Simulation summary

formula, space group, case, experiment, functional, remark, largest on-site spin moment [μB]
Ta2FeO6, C2/m, "(010) slab, 7.5 Å film", -, r2SCAN, -, 3.516
Cu4O3, I41/amd, -, "ordered moment 0.46 μB (for Cu, on Cu²⁺, the only magnetic site, by neutron diffraction, on a natural single crystal)", HISS, -, 0.755
HfVSnS6, Cm, "sheet, 2 layers", -, r²SCAN+D3(BJ), -, 1.114
VHf3S4Se4, Pm, "two-dimensional crystal, 2 layers", -, HSE06+D3(BJ), -, 1.327
ZrMnLiS4, Imma, -, -, r2SCAN, -, 3.880
TiVO4, P21/m, -, -, LDA+U, -, 0.991
MnRa2F6, P-3m1, "neutral Vac(Ra) defect, 27-atom cell", -, PBEsol+SOC, doubtful: the cell's symmetry or starting geometry may have kept it from a lower structure, 3.940
CrMo2VO6, R3, -, -, mBEEF, doubtful, 2.260
CdZnGeO4, Cm, "neutral Ge vacancy (6-fold site), 28-atom cell", -, r2SCAN, doubtful, 0.744
AlRuCrHf, F-43m, "(110) slab, 11.0 Å film", -, AM05, -, 3.092
ZnCrPO5, P-1, -, -, r²SCAN+rVV10, -, 2.473
AgTbBaTe3, Cmcm, -, -, PBEsol, not the ground state, 5.812
Rb4NiO4, C2/m, "(010) surface, 12.7 Å film", -, HISS, -, 0.941
CrI3, P-31m, -, "CrI3 (R-3): ordered moment 3 μB (for Cr, 4 K, neutron powder diffraction)", r²SCAN+rVV10, -, 3.161
Gd2Zr2O7, Fd-3m, -, -, PBEsol, -, 6.856
Fe2CdO4, I41/amd, -, -, MS-B86bl, -, 4.041
Rb2VCl3F, Immm, "(100) surface, 6.3 Å film", -, HSE06, not the ground state, 2.366
RuLaBa2O6, P-1, "Rb(Ba) defect, 1 in 6", -, HSE06, "not the ground state; doubtful: differences from other cells or methods may come from unequal k-meshes, smearings or other settings", 1.856
Ni2ScAsO6, R3, -, -, LDA+U, -, 1.652
α-Cu2As2O7, -, -, -, r²SCAN+D3(BJ), not the ground state, 0.732
H2Cu3O2F4, P21/c, "Cl(O) defect, 1 in 8", -, r2SCAN, not the ground state, 0.743
TiCrCN, P-1, "neutral C(N) defect, 32-atom cell", -, r²SCAN-L, "doubtful: the cells may differ in a second way, such as a distortion that only some of them made, so their differences needn't come from the stated change", 2.205
CrKS2, R3m, -, "CrKS2 (R-3m): ordered moment 3.04 μB (for Cr, powder neutron diffraction)", LAK, -, 3.077
LaYO2Te, I4mm, "As substituting for Te, 1 in 5", -, r2SCAN, doubtful, 0.484